Computed values

formula  symmetry  functional  formation energy [eV atom⁻¹]  observed
Li2PtGa  F-43m  DFT (r2SCAN)  -0.69  -
Mo$_{3}$Zn$_{3}$N  Fd-3m  DFT (r2SCAN)  -0.23  -
Cu$_{3}$NbTe$_{3}$S  R3m  DFT (r2SCAN)  -0.45  -
ZrTe$_{3}$  P2$_{1}$/m  r²SCAN+D4  -0.83  -
K$_{2}$PdF$_{4}$  C2/m  rev-vdW-DF2  -2.27  -
Cd$_{2}$Zn$_{2}$Te$_{3}$Se  C2  hybrid DFT (HSE06)  -0.64  -
Sc$_{4}$Se$_{3}$S  Pm-3m  DFT (r2SCAN)  -1.86  -
Hg$_{6}$Sb$_{5}$Br$_{7}$  Pa-3  r²SCAN+rVV10  -0.40  -
La$_{2}$GdSi$_{2}$  P4/mbm  DFT (r2SCAN)  -0.74  -
YMg$_{4}$Pd  Pmma  DFT (r2SCAN)  -0.34  -
BaPtIn$_{6}$  P4/mmm  DFT (r2SCAN)  -0.53  -
CaMg$_{14}$NiO$_{16}$  Pmmm  r²SCAN+U  -2.92  -
Ti2InN  P63/mmc  DFT (r2SCAN)  -1.20  -
Ta$_{4}$W$_{3}$Ru  Im-3m  DFT (r2SCAN)  -0.24  -
LiBSe2  I-42d  r²SCAN+rVV10  -0.67  -
Sr3Ga2As4  C2/c  DFT (r2SCAN)  -1.06  -
Y5Sc4GaGe3  Cm  DFT (r2SCAN)  -0.66  -
Zn4V2O9  P21  r²SCAN+U  -2.03  -
CaSn$_{2}$O$_{5}$  Cmcm  DFT (r2SCAN)  -2.17  -
ScGe$_{2}$  Cmcm  DFT (r2SCAN)  -0.58  -
KNbO$_{3}$  Pm-3m  B3LYP  -2.76  KNbO3 (orthorhombic perovskite, Amm2): formation enthalpy = -1336 kJ/mol, or -2.769 eV/atom (powder, 298 K, oxide melt solution calorimetry with thermochemical cycle)
MgZn$_{2}$Se$_{3}$  Cmc2$_{1}$  DFT (r2SCAN)  -1.05  -
Ga$_{4}$AsP$_{3}$  P-43m  DFT (r2SCAN)  -0.50  -
LaAuO3  Pbcm  DFT (r2SCAN)  -2.09  -
Ta2Os6B  Fm-3m  DFT (r2SCAN)  -0.28  -
Sr5V3O13  P63/m  DFT (r2SCAN)  -3.03  -
Rb$_{2}$HgAsI$_{6}$  Fm-3m  r²SCAN+rVV10  -0.79  -
CaMg$_{3}$Si$_{4}$O$_{12}$  C2  DFT (r2SCAN)  -3.12  -
Hf(SO$_{4}$)$_{2}$  Pnma  r²SCAN+rVV10  -2.11  -
AgPtSbS$_{3}$  P2$_{1}$2$_{1}$2$_{1}$  r²SCAN+rVV10  -0.34  -
gamma-TiAl  P4/mmm  DFT (r2SCAN)  -0.45  formation enthalpy = -72.7 kJ/mol
Mg$_{2}$B  P-3m1  DFT (r2SCAN)  -0.08  -